Calculated properties

r2SCAN+rVV10 run on Co4NiTa in F-43m finished: volume = 11.8 Å³/atom
r²SCAN run on Au3BiS4 in I-42m (remark: without LO-TO splitting) finished: highest zone-center phonon = 267 cm-1
LDA run on Be2CdTe4Zn in P3m1 finished: hole mass (harmonic mean over directions) = 0.310 m_e
LDA run on AlN (aluminum nitride) in P63/mmc (remark: without LO-TO splitting) finished: highest zone-center phonon = 799 cm-1 [experimental value: AlN (F-43m): highest zone-centre phonon = 646 cm⁻¹ (film, infrared spectroscopic ellipsometry)]
r²SCAN run on AlN4Sc2Y in Cmmm, under biaxial strain of +2.4% in the (010) plane finished: computed band gap = 0.66 eV
OFR2 run on AuCuIn4 in P4/mmm finished: formation energy = -0.18 eV/atom
PET-OMat-S (machine-learned potential) run on AsTe2 in C2/m, +4.5% [001]/[010] shear strain finished: lowest optical phonon at the zone centre (negative if imaginary) = -36.01 cm⁻¹
LDA run on BrCl2Rb in R-3m finished: formation energy = -1.33 eV/atom [experimental value: BrCl2Rb (phase not stated): formation enthalpy = -116.2 kcal/mol (298 K)]
GGA-PBEsol run on Si3Y2 in Imm2 finished: longitudinal speed of sound in a polycrystal = 5.707 km/s, transverse speed of sound in a polycrystal = 3.077 km/s, elastic Debye temperature = 372.4 K
rigid-ion Morse (force field) run on Ruddlesden-Popper barium orthostannate, +1% [110] uniaxial strain finished: energy relative to the unstrained cell = 0.863 meV/atom, uniaxial stress, positive in tension = 1.677 GPa
rVV10 run on Cl2FPbTl in P21/m finished: volume = 26.8 Å³/atom
HSE run on Pt in P63/mmc (remark: doubtful: it includes the strain energy of another functional's geometry) finished: energy relative to the fcc structure = 40.26 meV/atom
HSE12 run on AlPd2Zr in Fm-3m, fixed ZrPd2In cell finished: density of states within about 0.2 eV of the Fermi level = 0.524 states/eV per atom, mean Fermi velocity = 5.236 10⁵ m/s
optPBE-vdW run on orthorhombic silicon disulfide, +1.5% [100] uniaxial strain finished: volume = 25.6 Å³/atom [experimental value: unstrained SiS2 (Ibam): volume = 24.96 Å³/atom (diffraction)]
GGA-PBEsol run on CuZn2 in P4/nmm, (001) in-plane biaxial strain of -3.6%, no out-of-plane cell relaxation (remark: without LO-TO splitting) finished: highest zone-center phonon = 258 cm-1
vdW-DF-cx run on Co4Ni in Immm finished: magnetic moment = 1.42 μB/atom